With PBEsol+U, we obtain for Ag3CuCl4 (I-42m) ((100) plane strained biaxially by +3.6%, remaining dimensions unchanged) a computed E_gap of 1.08 eV.
Calculations on BaAuPb3 (I4mm) with PET-OMat-S (machine-learned potential) (remark: doubtful: it relaxed to a cell whose proportions differ from the given one's by over 8%) yield an elastic constant C44 of 6.66 GPa, a Poisson's ratio νH in the Hill approximation of 0.420, a polycrystalline longitudinal sound velocity of 2.186 km s⁻¹, a polycrystalline transverse sound velocity of 0.809 km s⁻¹ and a Debye temperature from elastic constants of 85.13 K.
With r²SCAN+D3(BJ), we obtain for InGaSSe (Cm) (-0.75% biaxial strain in the (001) plane) an E_strained − E_unstrained of 0.578 meV/atom and a mean biaxial stress (tension positive) of -0.592 GPa.
Calculations on H3SBr (R3m) with HSE06+D3 yield a computed E_gap of 5.74 eV.
With HSE, we obtain for Si4GeC3 (P-43m) a computed E_gap of 0.00 eV.
Calculations on Ca2WSeO8 (I-4) with PET-OMAD-S (machine-learned potential) yield a mean atomic volume of 12.5 A^3/atom.
With MS1, we obtain for Sn3S2Se (Immm) a mean atomic volume of 25.5 A^3/atom.
Calculations on Sc3ZnN (Pm-3m) with r²SCAN (remark: doubtful: the average over energy may be far from the value at the Fermi level itself, and can even change the other way) yield a density of electronic states g(E) within roughly 0.2 eV on either side of the Fermi level of 0.614 states/eV per atom.
Calculations on TaPd (P4/nmm) with SCAN (remark: doubtful: it includes the strain energy of another functional's geometry) yield an E_f of -0.40 eV per atom.
Calculations on Hf3TaCN3 (Pm-3m) with DFT-LDA yield a mean atomic volume of 11.1 A^3/atom.
With r²SCAN+rVV10, we obtain for ScZrTaO6 (P4_2nm) an effective mass of electrons of 1.46 m0.
Calculations on Cs2Na3H5 (C2/m) with r²SCAN (remark: without LO-TO splitting) yield a highest Γ-point phonon frequency of 834 cm-1.
Calculations on SrZn3 (R-3m) with GGA-PBEsol yield a bulk modulus of 47 GPa.
With HSE, we obtain for Sr3La4O9 (R3) a mean atomic volume of 18.6 A^3/atom.
With r²SCAN, we obtain for Cu2BiAlOSe3 (P1) a mean atomic volume of 20.5 A^3/atom.
In the lab, RbCeS2 (R-3m) shows a volume of 29.77 Å³/atom (293 K, diffraction). With HSE03, we obtain for RbCeS2 (R-3m) a mean atomic volume of 30.2 A^3/atom.
With optB88-vdW, we obtain for BiSbTe2Br2 (Pm) an E_f of -0.60 eV per atom.
With HLE17, we obtain for RbAlSbH (P3m1) an effective mass of electrons of 0.16 m0.
With r²SCAN, we obtain for Ca3Sn2PbTe6 (C2/m) ((001) plane strained biaxially by +1%, remaining dimensions unchanged) a computed E_gap of 0.71 eV.
With GGA-PBEsol, we obtain for MgRhZnGa (F-43m) a mean atomic volume of 14.5 A^3/atom.
With r²SCAN, we obtain for Y2ScRh3Ni3In3 (Imm2) a ρ_calc of 8.555 g cm⁻³, a mean nearest-neighbour (NN) spacing of 2.735 angstrom, a unit-cell edge length a of 4.609 angstrom, a lattice constant b of 13.87 angstrom, a c-axis lattice parameter of 6.389 angstrom and an average distance between Sc and its 8 nearest neighbours of 2.709 angstrom.
Calculations on Ga5P3As2 (Cm) (at a pressure of 3 GPa) with r²SCAN yield a lowest optical phonon frequency at Γ (imaginary shown as negative) of 75.34 cm-1, a mean clamped-ion dielectric constant of 9.885 and a long-wavelength refractive index n∞ averaged over polarisation directions of 3.144.
With WC, we obtain for Mg4ZnO5 (Immm) (at a pressure of 6 GPa) a mean atomic volume of 9.3 A^3/atom.
In experiments on AgSbTe2 (Fm-3m), the density is 7.12 g/cm³ (composition possibly Ag19Sb29Te52). Calculations on AgSbTe2 (Pnma) with GGA-PBEsol yield a ρ_calc of 6.495 g cm⁻³, a mean nearest-neighbour (NN) spacing of 2.760 angstrom, a unit-cell edge length a of 6.923 angstrom, a lattice constant b of 4.367 angstrom, a c-axis lattice parameter of 16.40 angstrom and an average Te-site bond length (first coordination sphere) of 2.816 angstrom.